Computed values

formula & space group & case & functional & remark & result & experimental value \\
\hline
inverse trirutile Cr$_2$TeO$_6$(001) & - & 4.6 Å thick & SevenNet-l3i5 (machine-learned potential) & - & surface energy 1.9 J/m² & - \\
intermetallic CrRu$_2$Sn & R$\bar{3}$m & gallium on the tin site (Ga$_{\mathrm{Sn}}$), substitution level 1/8 & r²SCAN & - & substitution energy -0.3 eV & - \\
Be$_2$Zn$_5$S$_4$Se$_3$ & R3m & neutral zinc vacancy (V$_{\mathrm{Zn}}$) (site 4 of 5), 56-site supercell & HSE & - & computed widest gap near the Fermi level 2.795 eV; computed gap between filled and empty levels 0.000 eV & - \\
intermetallic MnAl & P4/mmm & lead on the aluminum site (Pb$_{\mathrm{Al}}$), substitution level 1/16 & r²SCAN & doubtful: it includes the strain energy of another functional's geometry & substitution energy 2.4 eV & - \\
zinc-blende MgSe & F-43m & - & r2SCAN+D3(BJ)-ATM & - & hole mass (harmonic mean over directions) 0.570 m_e & - \\
gold tin germanide (Au$_3$Sn$_2$Ge$_2$) & C2/m & (001)-oriented surface, 12.5 Å thick & r²SCAN & - & mean distance to the nearest neighbour 2.642 Å; distance between the film's outermost nuclei 10.27 Å; shortest distance between two atoms 2.549 Å & - \\
Hg$_2$TeBr$_3$ & P2$_1$/c & - & HSE06+D3(BJ) & - & computed widest gap near the Fermi level 2.724 eV; computed gap between filled and empty levels 2.724 eV & band gap 2.03 eV (optical absorption edge) \\
intermetallic AgCu$_3$Al$_3$(11$\bar{2}$0) & R3m & 5.5 Å thick & r²SCAN & doubtful: the cells may differ in a second way, such as a distortion that only some of them made, so their differences needn't come from the stated change & surface energy 1.1 J/m² & - \\
scandium telluride (ScTe) & P6$_3$/mmc & cadmium on the scandium site (Cd$_{\mathrm{Sc}}$), substitution level 1/16 & r²SCAN & - & substitution energy 2.2 eV & - \\
CePd2In & P6_3/mmc & - & GGA-PBEsol & - & density of states within about 0.2 eV of the Fermi level 2.032 states/eV per atom; spin polarisation near the Fermi level 54.30 %; largest spin moment on one atom 0.468 μB & ordered moment 0.11 μB (for Ce, In NMR and NQR in the antiferromagnetic state) \\
CaOBr & C2/m & - & r²SCAN & doubtful: it includes the strain energy of another functional's geometry & formation energy -2.3 eV per atom & - \\
titanium telluride (Ti$_2$Te) & I4/mmm & (100)-oriented surface, 8.7 Å thick & HSE & - & density of states within about 0.2 eV of the Fermi level 0.461 states/eV per atom & - \\
WZnAl2 & I-4m2 & Mo substituting for W, 1 in 9 & r²SCAN & - & substitution energy -0.7 eV & - \\
intermetallic Fe$_6$Co & - & (11$\bar{2}$0)-oriented film, thickness ≈ 10 Å, indexed as {321} in the underlying cubic cell, Al substituted for the outermost Fe & HSE12s & - & magnetic moment 2.4 μB per atom & - \\
LaFeSi2 & P21/m & - & HSE & - & density of states within about 0.4 eV of the Fermi level 0.358 states/eV per atom & - \\
IrRhZnGa & F-43m & - & v2-sregTM & - & density of states within about 0.2 eV of the Fermi level 0.249 states/eV per atom; mean Fermi velocity 8.991 10⁵ m/s & - \\
intermetallic UCoGa$_5$ & P4/mmm & nickel on the cobalt site (Ni$_{\mathrm{Co}}$), substitution level 1/4 & TM & - & density of states within about 0.4 eV of the Fermi level 0.969 states/eV per atom & - \\
MgCN2 & I-42d & B substituting for C, 1 in 8 & HSE & - & computed widest gap near the Fermi level 3.590 eV; computed gap between filled and empty levels 1.575 eV; net spin moment of the cell 1 μB; largest spin moment on one atom 0.274 μB & - \\
vanadium tungsten molybdenum silicide (V$_2$WMoSi$_8$) & P2/m & titanium on the vanadium site (Ti$_{\mathrm{V}}$) (site 2 of 2), substitution level 1/4 & TM & - & density of states within about 0.4 eV of the Fermi level 0.320 states/eV per atom & - \\
Fe3Ir & Pmmn & (100) surface, 8.0 Å film & PBEsol+DMFT & - & computed band gap 0.0 eV & - \\
Sr$_4$Te$_3$S & Pm$\bar{3}$m & - & GGA-PBEsol & - & longitudinal speed of sound in a polycrystal 3.877 km/s; transverse speed of sound in a polycrystal 2.260 km/s; elastic Debye temperature 230.3 K & - \\
Cs$_4$HClBr$_2$ & P2/m & - & DD-r2SCANH & - & computed widest gap near the Fermi level 6.024 eV; computed gap between filled and empty levels 6.024 eV & - \\
tantalum molybdenum nitride (TaMoN) & P4/nmm & - & AM05 & - & density of states within about 0.4 eV of the Fermi level 0.279 states/eV per atom & - \\
intermetallic AuBi & - & (001)-oriented film, roughly 12 Å in thickness, outermost Au sites occupied by Cu & HSE & - & density of states within about 0.2 eV of the Fermi level 0.321 states/eV per atom & - \\